BaO6SrTiZr (No. 25), (001) in-plane biaxial strain of +3%
functional: rigid-ion Morse (force field)
remark: doubtful
cell volume per atom: 14.2 A^3/atom

HfNbO6Sn2 (No. 225)
functional: PBEsol
cell volume per atom: 13.4 A^3/atom

Al2C3Zr5 (No. 166), (0001) in-plane biaxial strain of -1.5%
functional: SevenNet-l3i5 (machine-learned potential)
cell volume per atom: 16.4 A^3/atom

AsIn4PSb2 (No. 8), (001) in-plane biaxial strain of +2%
functional: PBEsol
cell volume per atom: 31.3 A^3/atom

AlInN7Sc5 (No. 8)
functional: PBEsol
cell volume per atom: 11.0 A^3/atom

BiO8V2Y (No. 119)
functional: PBEsol
cell volume per atom: 13.7 A^3/atom

KO6ScSn2 (No. 123)
functional: PBE
cell volume per atom: 13.1 A^3/atom

rock-salt TiN (Fm-3m)
functional: PBEsol
cell volume per atom: 9.3 A^3/atom
experimental value: volume = 9.49 Å³/atom (diffraction)

CsMnO4Rb3 (No. 2)
functional: PBE+U
cell volume per atom: 22.6 A^3/atom

O6RuSnSr2 (No. 87)
functional: SevenNet-0 (machine-learned potential)
cell volume per atom: 13.3 A^3/atom

Co3NiSi8 (No. 12), uniaxial [001] strain of -1.2%
functional: PBEsol
cell volume per atom: 12.5 A^3/atom

LiCo3O6 (C2/m)
functional: PBEsol
cell volume per atom: 9.7 A^3/atom

InO4ScZn (No. 160), uniaxial [11-20] strain of -1.6%
functional: PBEsol
cell volume per atom: 12.5 A^3/atom

Ge5N8Si (No. 6), (001) in-plane biaxial strain of +1.5%
functional: PET-OMat-S (machine-learned potential)
cell volume per atom: 12.6 A^3/atom

Se (No. 152), (0001) in-plane biaxial strain of -2.4%
functional: PBE+D3(BJ)
cell volume per atom: 23.4 A^3/atom
experimental value: unstrained Se (P3221): volume = 27.10 Å³/atom (diffraction)

Cu2Pt (No. 71)
functional: LDA
cell volume per atom: 12.4 A^3/atom